Calculated properties

- Ta₃MoS₆ (space group P6₃22, #182), (0001) surface plane: r2SCAN+D4 work function 3.90 eV
- Zn₂InGaO₅ (space group R3m, #160): r2SCANh theoretical least direct gap 2.58 eV, density 6.30 g/cm³, energy above competing phases 37 meV/atom [lab value: Zn2InGaO5 (P63/mmc): band gap 3.23 eV (powder, optical gap)]
- Ca₃CuGa₂P₃S (space group R3m, #160): DD-r2SCANH with spin-orbit coupling excess of the least direct gap over the band gap by DD-r2SCANH 0.58 eV
- Sr3SnTe4 (space group Cmmm): hybrid DFT (HSE06) formation energy -1.50 eV/atom
- Li2PbO3 (space group C2/m): DFT (r2SCAN) magnetic moment 0.00 μB/atom
- ZrSnTe (space group P4/nmm, #129): DFT (r2SCAN) formation energy -0.78 eV/atom
- KNa₁₁Rh₆F₃₆ (space group P3, #143), (11-20) surface plane: DFT (r2SCAN) surface energy 0.31 J/m2
- ScBi (space group P63/mmc), (10-10) surface: DFT (r2SCAN) (remark: on (10−10), N next to Sc, H to Bi) energy of NH3's fragments side by side in r2SCAN -1.21 eV
- RhPt₄Ga₂ (space group Ibam, #72), (110) surface plane: DFT (r2SCAN) (remark: on (110), O next to Ga, H to Pt) barrier to splitting gaseous H2O in r2SCAN 0.09 eV, barrier to splitting adsorbed H2O in r2SCAN 0.60 eV, transition-state energy for splitting H2O in r2SCAN 0.09 eV
- FeGeSi₃₀ (space group P1, #1): hybrid DFT (HSE06) theoretical band gap 1.22 eV
- Li₃BiMg₂O₆ (space group C2/m, #12), (10-1) surface plane: r2SCAN+rVV10 surface energy 1.10 J/m2
- Ag₁₅CuTa₁₅NbO₄₈ (space group P1, #1), (101) surface plane: DFT (r2SCAN) (remark: perhaps lowered by a distortion) surface energy 1.13 J/m2
- ScGeCl (space group P4/nmm, #129): r2SCAN+rVV10 volume 18.6 Å³/atom
- Ba₂Ag₂ZnO₂Se₂ (space group Cmce, #64): DFT (r2SCAN) bulk modulus 56 GPa
- BaCuP (space group Pnma, #62): DFT (r2SCAN) theoretical least direct gap 1.00 eV
- Ag₃Sn₅P₆ (space group R3m, #160): DFT (r2SCAN) formation energy 0.10 eV/atom
- Li₂MgSiTe₂Se₂ (space group Pmn2₁, #31): hybrid DFT (HSE06) theoretical band gap 2.06 eV
- Rb₂K₄SeS₂ (space group P-3m1, #164): hybrid DFT (HSE06) volume 37.2 Å³/atom
- SrSmSbS4 (space group Pnma): the study of doping limits (r2SCAN+rVV10, against HSE06's band edges) p-type doping limit above the valence-band top 0.43 eV, n-type doping limit below the conduction-band bottom 0.86 eV, lower doping limit 0.43 eV
- LiGdOSe (space group P4/nmm): hybrid DFT (HSE06) theoretical band gap 3.54 eV
- (CO2)(TeF6)2 (space group C2/m), (150) surface: r2SCAN+rVV10 surface energy 0.12 J/m2
- LiUO₃Cl (space group Imma, #74), ion: O, by: vacancy, directions: 1: r2SCAN+rVV10 (on a learned potential's structures, which DFT didn't relax again where its forces were small, with any size correction from that potential's own relaxations) migration barrier for O by vacancies along the easiest path 0.13 eV
- Ba2LaFe2O6F (space group P4/nmm): r2SCAN+U mean surface energy of the equilibrium shape 0.59 J/m², share of the equilibrium shape on its main form of face 58 %, flatness of the equilibrium shape 3.02, elongation of the equilibrium shape 1, formation energy of a 5 nm particle -2.773 eV per atom
- Cs₃Y₂I₉ (space group P-3m1, #164): PBEsol ΔSCF, scaled to measurement estimated energy of Ce³⁺'s lowest 4f-5d absorption 3.33 eV